| Crystal | Space group | System | Theory | Calculated VBM–CBM gap [eV] | lab value |
|---|---|---|---|---|---|
| monoclinic KO3Cl(010) | P21/m | 8.4 Å thin film | PBEsol+D3(BJ) | 4.58 | bulk KO3Cl (P21/m): band gap 8.0 eV (reflection and photoemission yield spectra) |
| BiZnCaF(100) | P4/nmm | 6.3 Å thin film | DFT-LDA | 0.00 | - |
| Ga7P4Sb3 | R3 | - | HSEsol | 1.39 | - |
| PdCo(001) | C2/m | 4.4 Å thin film | BLYP | 0.00 | bulk Pd0.5Co0.5 (alloy): band gap 0 eV (metallic, no gap) |